{"compound": "MgZnTe2", "space_group": "P3m1", "system": "+1.6% biaxial strain in the (0001) plane", "method": "DFT (PBEsol)", "lowest Γ-point phonon frequency excluding acoustic modes (imaginary reported as negative) [cm^-1]": 33.62}
{"compound": "Mg5S2Se2Te", "space_group": "Imm2", "method": "SevenNet-l3i5 (machine-learned potential)", "average volume per atom [Å³/atom]": 26.5}
{"compound": "Ti3GeO8", "space_group": "Pm", "system": "-2% uniaxial strain along [010]", "method": "PET-OMAD-S (machine-learned potential)", "strain energy [meV/atom]": 2.171, "axial stress under uniaxial loading (tensile positive) [GPa]": -1.976}
{"compound": "KN3", "space_group": "P4/mmm", "system": "at the lattice parameters of RbN3", "method": "DFT (PBEsol)", "remark": "doubtful", "hole eff. mass (directional harmonic avg.) [m_0]": 2.297}
{"compound": "tetragonal SrSi2", "system": "ε_[001] = +1.2%, uniaxial", "method": "DFT (r2SCAN)", "computed band-gap energy [eV]": 0.00, "lab value": "unstrained SrSi2 (P4132): band gap = 0.04 eV (infrared optical conductivity)"}
{"compound": "CaCd2ZnO4", "space_group": "P3m1", "method": "DFT (PBE)", "computed smallest valence-to-conduction band gap at the same k-point [eV]": 0.510}
{"compound": "PdNiGe2", "space_group": "Pmn2_1", "system": "ε_[100] = +0.5%, uniaxial", "method": "DFT (PBEsol)", "a-axis lattice constant [angstrom]": 3.501, "b-axis lattice constant [angstrom]": 5.562, "c [angstrom]": 5.983, "mass per unit volume [g/cm³]": 8.848, "nearest-neighbor distance averaged over all atoms [angstrom]": 2.407, "shortest Ge nearest-neighbour distance [angstrom]": 2.399}
{"compound": "Y2HfGeO7", "space_group": "Cm", "system": "under 10 GPa", "method": "r2SCANh", "computed smallest valence-to-conduction band gap at the same k-point [eV]": 4.089}
{"compound": "MoTiSe3Te", "system": "atomically thin sheet, at the lattice parameters of ZrTiSe3Te", "method": "WC", "D(E) averaged from about 0.2 eV below to about 0.2 eV above EF [states/eV per atom]": 0.700}
{"compound": "Ta2VMoP4", "space_group": "Pm", "system": "ε_[010] = -2%, uniaxial", "method": "DFT (PBE)", "a-axis lattice constant [angstrom]": 5.810, "b-axis lattice constant [angstrom]": 3.246, "c [angstrom]": 6.384, "mass per unit volume [g/cm³]": 8.726, "nearest-neighbor distance averaged over all atoms [angstrom]": 2.450, "shortest P nearest-neighbour distance [angstrom]": 2.417}
{"compound": "Ga2AlP2As", "space_group": "P3m1", "method": "DFT (PBE)", "remark": "doubtful", "static εr": 12.9}
{"compound": "HfZr2N3", "space_group": "Immm", "method": "DFT-LDA", "remark": "doubtful: it includes the strain energy of another functional's geometry", "ΔHf [eV atom⁻¹]": -2.20}